DFT results

When unstrained Be2C (Fm-3m) is measured, the volume is 6.77 Å³/atom (diffraction).
Q: What does r²SCAN give for antifluorite Be$_{2}$C (-0.75% uniaxial strain along [111])?
A: The average volume per atom is 6.7 A^3/atom.

Q: What does PET-MAD-S 1.6 (machine-learned potential) give for TaSiGe$_{2}$ in R3m?
A: The average volume per atom is 22.9 A^3/atom.

Q: What does PET-OMat-S+D3(BJ) (machine-learned potential) give for ordered W$_{0.25}$Mo$_{0.75}$S$_{2}$ in Imm2 (-0.5% biaxial strain in the (010) plane)?
A: The average volume per atom is 17.4 A^3/atom.

Task: estimate the rev-vdW-DF2 result for SnPbSTe in R3m (at 3 GPa).
Answer: average volume per atom 27.5 A^3/atom

Q: What does MEAM (force field) give for Pt$_{5}$Ni$_{3}$ in Cmm2 (+2% biaxial strain in the (100) plane)?
A: The average volume per atom is 13.9 A^3/atom.

Q: What does LDA give for Al$_{3}$BP$_{4}$ in R3m?
A: The average volume per atom is 18.0 A^3/atom.

Experiment gives Na2MnCl4 (Pbam) a volume of 22.66 Å³/atom (diffraction).
Task: estimate the RPBE result for Na2MnCl4 in Pbam (spins alternating (010) planes).
Answer: average volume per atom 24.9 A^3/atom

Q: What does rVV10 give for ScBN$_{2}$ in P$\bar{6}$m2?
A: The average volume per atom is 14.8 A^3/atom.

In the lab, TiO2 (P42/mnm) shows a volume of 10.41 Å³/atom (diffraction).
Task: estimate the Buckingham (force field) result for TiO$_{2}$ in Fd$\bar{3}$m.
Answer: average volume per atom 25.5 A^3/atom

Experiment gives NaZnF3 (Pnma) at ambient pressure a volume of 11.72 Å³/atom (293 K, diffraction).
Task: estimate the PW91 result for NaZnF$_{3}$ in Cmcm (at 16 GPa).
Answer: average volume per atom 10.1 A^3/atom

In the lab, unstrained MnN2O6 (Pa-3) shows a volume of 11.85 Å³/atom (diffraction).
Q: What does GGA-PBEsol give for MnN$_{2}$O$_{6}$ in Pa$\bar{3}$ (+2% uniaxial strain along [111])?
A: The average volume per atom is 12.5 A^3/atom.

Q: What does LDA give for chalcopyrite CdSnAs$_{2}$ in I$\bar{4}$2d?
A: The average volume per atom is 27.0 A^3/atom.

Task: estimate the r²SCAN result for half-Heusler LuPtBi in F$\bar{4}$3m.
Answer: average volume per atom 24.2 A^3/atom

Experimentally, SnO2 (P42/mnm) has a volume of 11.97 Å³/atom (diffraction).
Task: estimate the MACE-MPA-0+D3(BJ) (machine-learned potential) result for SnO$_{2}$ in Fd$\bar{3}$m.
Answer: average volume per atom 29.8 A^3/atom

Q: What does PET-OMat-S (machine-learned potential) give for Ta$_{2}$MoHg in Fm$\bar{3}$m (at 12 GPa)?
A: The average volume per atom is 17.1 A^3/atom.

Task: estimate the GGA-PBE result for VW3Ge4Si4 in Imm2.
Answer: average volume per atom 14.4 A^3/atom

Measurements on HfN (Fm-3m) find a volume of 11.53 Å³/atom (diffraction).
Task: estimate the CHGNet 0.3.0 (machine-learned potential) result for rock-salt HfN in Fm-3m.
Answer: average volume per atom 11.6 A^3/atom

Q: What does vdW-DF-C09 give for Zn$_{3}$SeTe$_{2}$ in I$\bar{4}$m2 (I-4m2 order)?
A: The average volume per atom is 26.1 A^3/atom.

Q: What does GGA-PBEsol give for Ba$_{2}$CeCrS$_{6}$ in P4/mmm?
A: The average volume per atom is 24.9 A^3/atom.

Task: estimate the CHGNet 0.3.0 (machine-learned potential) result for CdCo$_{3}$O$_{4}$ in Pm (remark: not the ground state).
Answer: average volume per atom 13.4 A^3/atom

Task: estimate the GFN1-xTB (tight binding) result for Ga$_{7}$P$_{6}$As in R3m.
Answer: average volume per atom 22.7 A^3/atom

Task: estimate the PET-OMAD-S (machine-learned potential) result for Hf3Zr2C2N3 in Cm (-3% biaxial strain in the (100) plane).
Answer: average volume per atom 11.4 A^3/atom

Task: estimate the TPSS result for In$_{3}$PAs$_{2}$ in Imm2.
Answer: average volume per atom 28.3 A^3/atom

Q: What does PET-OMAD-S (machine-learned potential) give for Sr₂HfNbO₆ in P4/mmm, #123 (+1.5% uniaxial strain along [110])?
A: The average volume per atom is 13.5 A^3/atom.

Task: estimate the PET-OMat-S (machine-learned potential) result for Ge3SiO8 in P2/m (-1.6% uniaxial strain along [001]).
Answer: average volume per atom 9.2 A^3/atom

Task: estimate the SevenNet-l3i5 (machine-learned potential) result for Ba$_{2}$TiCrO$_{6}$ in P4/mmm.
Answer: average volume per atom 13.1 A^3/atom

Q: What does PBE+U give for Sr2Mn6O13 in C2/m?
A: The average volume per atom is 12.2 A^3/atom.

Task: estimate the LDA result for MoH6 in Im-3m.
Answer: average volume per atom 6.5 A^3/atom

When MnNi2Sn (Fm-3m) is measured, the volume is 13.85 Å³/atom (diffraction).
Q: What does GGA-PBE give for Heusler MnNi$_{2}$Sn?
A: The average volume per atom is 13.9 A^3/atom.

Q: What does PET-OMat-S+D3(BJ) (machine-learned potential) give for ordered W$_{0.75}$Mo$_{0.25}$Se$_{2}$ in Pmm2 (-3% uniaxial strain along [010])?
A: The average volume per atom is 19.4 A^3/atom.

Q: What does GGA-PBEsol give for Te2Ta2S9 in Fdd2?
A: The average volume per atom is 23.6 A^3/atom.

Task: estimate the MACE-MPA-0 (machine-learned potential) result for Nb3Co2Ni2Si5 in Pmm2.
Answer: average volume per atom 14.8 A^3/atom